Simulation summary

compound	space group	case	method	remark	result	expt.
Hf2Re3Os	P63/mmc	-	DFT-r2SCAN	-	bulk modulus 279 GPa	-
Li₂NiRhO₄	P2/m	-	DFT-r2SCAN	-	net moment 0.1 μB/atom	-
K₁₃Fe₄O₁₇	P-1	gap: HSE06, wavelength: 589, thickness: 500	r2SCAN+U with independent particles and HSE06's gap, where absorption reaches 1 per μm	-	photon energy at which absorption reaches 1 per μm 2.03 eV	-
Heusler LiPd₂Si	-	-	DFT-PBE	-	volume 13 Å³/atom	-
Au₂MoO₄	I4₁/amd	-	DFT-PBE	-	calculated band gap 2.8 eV	-
RbK₂Au₃As₂	R-3m	-	r2SCAN+rVV10	-	net moment 0.0 μB/atom	-
B2 SmHg	-	-	DFT-PBE	-	energy of formation -0.5 eV/atom	-
InOH	Pmn2₁	-	rev-vdW-DF2	-	calculated excess of a free layer's least direct gap over its band gap 0.35 eV; depth of a free layer's highest filled level below the vacuum's 5.04 eV; step in the vacuum level across a free layer 0.00 eV; calculated excess of a free layer's band gap over the crystal's 1.91 eV; net moment of a free layer 0 μB per nm²	-
MgSn₂F₆	Pnnm	-	DFT-PBE	-	density 3.27 g/cm³; energy above competing phases 12 meV/atom; cohesive energy 4.32 eV/atom	-
KFeP	P6₃/mmc	-	DFT-r2SCAN	-	net moment 0.0 μB/atom	-
NaTaO₃	Im-3	-	DFT-r2SCAN	-	energy of formation -2.9 eV/atom	NaTaO3 (orthorhombic perovskite, Pnma): formation enthalpy -1378 kJ/mol (powder, 298 K, oxide melt solution calorimetry with thermochemical cycle)
Li₂Fe₃SbO₈	P6₃mc	-	r2SCAN+U	-	volume 10 Å³/atom	-
Ba₃Ni₃ReO₁₂	Cm	-	r2SCAN+U	-	net moment 0.0 μB/atom	-
BaFe2O4	P6322	-	r2SCAN+rVV10	-	energy of formation -2.2 eV/atom	-
Cs(PF₆)Ar₂	Fm-3m	-	r2SCAN0	-	calculated band gap 11.2 eV	-
Mg₄TlSbAs₂	P4/mmm	-	DFT-r2SCAN	-	energy of formation -0.5 eV/atom	-
AgBiSBr₂	Cmcm	-	r2SCAN+rVV10	-	density 6.54 g/cm³; energy above competing phases -3 meV/atom; cohesive energy 2.92 eV/atom	-
Na₂TiBr₆	R3	-	r2SCAN+rVV10	-	energy of formation -1.5 eV/atom	-
CaMnGe	P-62m	-	DFT-r2SCAN	-	energy of formation -0.5 eV/atom	-
CsAs₄O₆F	Pm	-	rev-vdW-DF2	-	volume 20 Å³/atom	-
InTeI	R-3m	-	rev-vdW-DF2	-	energy of formation -0.4 eV/atom	-
GdBO₃	P2₁/m	-	r2SCAN+rVV10	the magnetic order is undecided	largest atomic moment 6.86 μB; magnetisation 0.00 T; lead of parallel spins over the best other order 0.0 meV per magnetic atom	GdBO3 (C2/c): saturation moment per atom 1.32 μB (powder, 2 K, magnetisation saturated in 9 T)
Ba₂Eu(BO₃)₂	Cm	-	DFT-r2SCAN	-	density 5.52 g/cm³; energy above competing phases 73 meV/atom; cohesive energy 6.20 eV/atom	-
Gd₅Pd₂	C2/c	-	DFT-r2SCAN	-	density 8.36 g/cm³; energy above competing phases 22 meV/atom; cohesive energy 4.53 eV/atom; states at Fermi level 0.78 per eV per atom	-